With r2SCAN, we obtain for NiAs-type ScTe a volume of 25.8 Å³ per atom.

Calculations on tetragonal ordered Ca<sub>2</sub>Cu<sub>4</sub>Si<sub>0.5</sub>Ge<sub>0.5</sub>As<sub>3</sub> (I-42m) with HSE06 yield a volume of 17.5 Å³ per atom.

Calculations on rhombohedral indium bismuth telluride (InBi<sub>2</sub>Te<sub>4</sub>) (R-3m) (R-3m order with 40% unlike pairs) with r2SCAN+D3(BJ) yield a volume of 33.1 Å³ per atom.

Calculations on tetragonal titanium aluminum platinum phosphide (TiAlPt<sub>10</sub>P<sub>2</sub>) (I4/mmm) with PET-MAD-S 1.6 (machine-learned potential) yield a volume of 15.1 Å³ per atom.

Calculations on tetragonal ordered Ge<sub>0.5</sub>Sn<sub>0.5</sub>S<sub>0.25</sub>Te<sub>0.75</sub> (P4/mmm) with PBEsol yield a volume of 26.7 Å³ per atom.

With r2SCAN, we obtain for WIr5 (Amm2) (+2.4% biaxial strain in the (100) plane) a volume of 15.0 Å³ per atom.

Calculations on monoclinic Br (C2/m) with r2SCAN+D3(BJ) yield a volume of 33.7 Å³ per atom. Experimentally, Br (Cmce) has a volume of 32.25 Å³/atom (80 K, diffraction).

Calculations on AgCdF3 (Pm-3m) with LDA yield a volume of 15.0 Å³ per atom.